Simulation summary

DFT (PBEsol) predicts that Fe7Y3Si2 (C2/m, no. 12) has an a of 8.795 Å, a cell parameter along the b axis of 5.078 Å and a unit cell dimension c of 8.284 Å. DFT (PBEsol) predicts that an Al substitutional on Zn (4-fold site) in Zn3AgBa2Sb4 (C222, no. 21) (1 of 9 replaced) has an a of 7.044 Å, a cell parameter along the b axis of 7.109 Å, a unit cell dimension c of 10.31 Å, an average bond length at the dopant site (4 nearest neighbors) of 2.845 Å and a change in cell volume per atom of 0.705 %. DFT-LDA gives a Zr substitutional on Ba (4-fold site) in palmierite-type Nb2Ba3O8 (R-3m, no. 166) (1 of 6 replaced) (remark: doubtful: the moment doesn't fit the electron count, so bands are partly filled on this k-mesh) a net magnetic moment of the simulation cell (spin only) of 1 Bohr magnetons and a maximum local spin moment of 0.347 Bohr magnetons. DFT (PBEsol) predicts that TiAgZnIn (P4mm) has a lowest optical phonon frequency at Γ (imaginary shown as negative) of 82.58 cm-1. r²SCAN+rVV10 predicts that an In substitutional on Pt (next to 5 Se and 1 Te) in Pt2Se3Te (C2/m, no. 12) (1 of 12 replaced) has an a of 12.54 Å, a cell parameter along the b axis of 3.831 Å, a unit cell dimension c of 12.55 Å, an average bond length at the dopant site (6 nearest neighbors) of 2.750 Å and a change in cell volume per atom of 2.637 %. As measured, CuKO2 (Cmcm) has a volume of 17.39 Å³/atom (diffraction). r2SCAN meta-GGA gives CuKO2 (Cmcm, no. 63) a V/N of 17.3 Å³/atom. DFT (PBEsol) gives a (0 1 0) slab of CdMgO2 (Pmmn, no. 59) (6.7 Å thick film) a calculated direct band gap of 1.574 eV. WC predicts that a neutral In self-interstitial in Sn4InPd3La2 (P-4m2, no. 115) (30-atom cell, μi = μi(pure element)) (remark: doubtful: it includes the strain energy of another functional's geometry) has a defect formation energy of 2.99 eV. r²SCAN+D3(BJ)-ATM gives a vanadium substitutional on Te (site 1 of 2) in AgYTe2O8 (I-4, no. 82) (1 of 8 replaced) (remark: doubtful) a net magnetic moment of the simulation cell (spin only) of 0.221 Bohr magnetons and a maximum local spin moment of 0.171 Bohr magnetons. SevenNet-0 (machine-learned potential) gives CaMgCo3O8 (Cm) a B0 of 96 GPa. HSE06 hybrid DFT predicts that GaBa2AsP (Pmmn, no. 59) has a D(E) averaged from about 0.4 eV below to about 0.4 eV above EF of 0.268 states/eV per atom. LAK gives Ba2Pd4As2BiSb (Cmcm, no. 63) (remark: doubtful: it includes the strain energy of another functional's geometry) a formation energy of -0.69 eV per atom. r2SCAN meta-GGA gives HgRh3PdLa (R3m, no. 160) a theoretical density of 11.54 g/cc, an average distance from each atom to its closest neighbor of 2.814 Å, an a of 5.338 Å, a unit cell dimension c of 13.20 Å, an average distance from Pd to its 6 nearest neighbors of 2.687 Å and an average distance from Rh to its 6 nearest neighbors of 2.675 Å. DFT (PBEsol) predicts that a (0001) slab of Fe6ScGe4 (R-3m, no. 166) (6.5 Å thick film) (remark: not the ground state) has a surface energy γ of 1.81 J/m2. DFT (PBEsol) gives a (1 0 0) slab of Ti2Te (I4/mmm, no. 139) (8.7 Å thick film) a calculated electronic band gap of 0.00 eV. MACE-MPA-0 (machine-learned potential) gives a neutral vacancy on the Ag sublattice (14-fold site) in Al2Ag6La (P4/mmm, no. 123) (36-atom cell, μi = μi(pure element)) a defect formation energy of 0.88 eV.